LAK predicts that Mg$_{2}$Cd$_{2}$S$_{3}$Se in No. 156 has a theoretical widest gap near the Fermi level of 2.209 eV and a theoretical gap between filled and empty levels of 2.209 eV.
r2SCAN+SOC predicts that a Hf atom occupying an Y lattice site in YAgSe$_{2}$ in No. 19 (1 in 8) has a theoretical widest gap near the Fermi level of 1.274 eV and a theoretical gap between filled and empty levels of 0.000 eV.
r2SCAN meta-GGA predicts that Cu2HfTe3 in P-1 has a theoretical widest gap near the Fermi level of 0.232 eV and a theoretical gap between filled and empty levels of 0.232 eV.
HSEsol gives a B atom occupying a Ga lattice site in Ga$_{2}$S$_{2}$Te in No. 109 (1 in 12) a theoretical widest gap near the Fermi level of 2.833 eV and a theoretical gap between filled and empty levels of 2.833 eV.
HSE06 hybrid DFT predicts that BaSrAg$_{2}$Te$_{2}$F$_{2}$ in No. 99 has a theoretical widest gap near the Fermi level of 2.294 eV and a theoretical gap between filled and empty levels of 2.294 eV.
LC-ωPBE gives an As atom occupying an O lattice site (site 1 of 5) in Ba$_{2}$TiSnO$_{6}$ in No. 25 (1 in 24) a theoretical widest gap near the Fermi level of 6.344 eV, a theoretical gap between filled and empty levels of 6.344 eV, a net spin moment of the cell of 1 μB and a largest spin moment on one atom of 0.433 μB.
HSE06 hybrid DFT gives Sc$_{2}$C$_{3}$N$_{6}$ in No. 167 a theoretical widest gap near the Fermi level of 4.713 eV and a theoretical gap between filled and empty levels of 4.713 eV.
r2SCAN+rVV10 gives a Ni atom occupying an Al lattice site in titanite-type CaAlSiO$_{4}$F (1 in 6) a theoretical widest gap near the Fermi level of 3.106 eV and a theoretical gap between filled and empty levels of 0.413 eV.
HSE06 hybrid DFT gives a Ni atom occupying a Ge lattice site in rutile germania (1 in 16) (remark: doubtful) a theoretical widest gap near the Fermi level of 2.357 eV. As measured, undoped GeO2 (rutile, P42/mnm) has a band gap of 4.68 eV (10 K, optical absorption).
HSE06 hybrid DFT gives an In atom occupying a Ti lattice site in Ba$_{2}$ZrTiO$_{6}$ in No. 225 (1 in 4) (remark: doubtful) a theoretical widest gap near the Fermi level of 3.544 eV, a net spin moment of the cell of 0.250 μB and a largest spin moment on one atom of 0.087 μB. Measurements on undoped Ba2ZrTiO6 (alloy, Pm-3m) find a band gap of 3.3 eV (diffuse reflectance).
DFT (PBEsol) predicts that a Cl atom occupying a C lattice site in silver tetracyanoborate in No. 215 (3.57% Cl) has a theoretical widest gap near the Fermi level of 1.246 eV and a theoretical gap between filled and empty levels of 1.246 eV.
DD-RSH-CAM gives a neutral Ti vacancy in Ba3Ti2PbO9 in Amm2 (30-atom cell) (remark: doubtful) a theoretical widest gap near the Fermi level of 1.500 eV.
HSE06 hybrid DFT predicts that a Li atom occupying a Si lattice site in tetragonal silicon disulfide in No. 122 (1 in 8) (remark: doubtful) has a theoretical widest gap near the Fermi level of 1.727 eV.
r2SCANh predicts that a Ga atom occupying a Cu lattice site in chalcopyrite CuBSe$_{2}$ (1 in 8) has a theoretical widest gap near the Fermi level of 0.389 eV and a theoretical gap between filled and empty levels of 0.000 eV.
HSE06 hybrid DFT predicts that neutral antisite Te on the S sublattice in CdZn$_{2}$STe$_{2}$ in No. 156 (24-atom cell) has a theoretical widest gap near the Fermi level of 1.805 eV and a theoretical gap between filled and empty levels of 1.805 eV.
r2SCAN meta-GGA gives a neutral Sb vacancy in Al8P3As4Sb in Pm (64-atom cell) a theoretical widest gap near the Fermi level of 0.576 eV and a theoretical gap between filled and empty levels of 0.482 eV.
r2SCANh predicts that hexagonal gallium(III) phosphide has a theoretical widest gap near the Fermi level of 2.231 eV and a theoretical gap between filled and empty levels of 2.231 eV. Measurements on GaP (P63mc) find a band gap of 2.19 eV (nanostructure, film, 10 K, photoluminescence excitation).
HSE06 hybrid DFT predicts that Ga substituting for Ta in ferroelectric LiTaO3 in R3c (25% Ga) has a theoretical widest gap near the Fermi level of 3.338 eV, a theoretical gap between filled and empty levels of 1.280 eV, a net spin moment of the cell of 2 μB and a largest spin moment on one atom of 0.642 μB. Measurements on undoped LiTaO3 (R3c) find a band gap of 4.8 eV (powder, UV-vis diffuse reflectance).
r2SCAN+rVV10 gives a neutral C vacancy in KNiAu3C6N6 in P312 (34-atom cell) a theoretical widest gap near the Fermi level of 1.425 eV and a theoretical gap between filled and empty levels of 1.425 eV.
HSE06 hybrid DFT predicts that neutral antisite Ca on the Sb sublattice (site 2 of 4) in CaSb$_{2}$S$_{4}$ in No. 1 (28-atom cell) has a theoretical widest gap near the Fermi level of 1.730 eV and a theoretical gap between filled and empty levels of 0.000 eV.
HSE06 hybrid DFT gives Mn substituting for Mo in ZnMoO4 in P2/c (1 in 4) a theoretical widest gap near the Fermi level of 2.470 eV, a theoretical gap between filled and empty levels of 2.470 eV, a net spin moment of the cell of 1 μB and a largest spin moment on one atom of 2.659 μB. Experimentally, undoped ZnMoO4 (wolframite, P2/c) has a band gap of 3.22 eV.
HSE06 hybrid DFT gives a H atom occupying an O lattice site (4-fold site) in magnesium metasilicate perovskite (1 in 24) a theoretical widest gap near the Fermi level of 5.010 eV, a theoretical gap between filled and empty levels of 1.733 eV, a net spin moment of the cell of 1 μB and a largest spin moment on one atom of 0.117 μB. Experimentally, undoped MgSiO3 (enstatite, Pbca) has a band gap of 8.8 eV (300 K, normal-incidence specular reflectance).
PBE0 gives 2H-barium nickelate a theoretical widest gap near the Fermi level of 4.004 eV and a theoretical gap between filled and empty levels of 4.004 eV.
optB86b-vdW+U gives P substituting for S (next to 1 Hg and 3 Zn) in HgZn2S2Te in P3m1 (1 in 8) a theoretical widest gap near the Fermi level of 0.296 eV and a theoretical gap between filled and empty levels of 0.000 eV.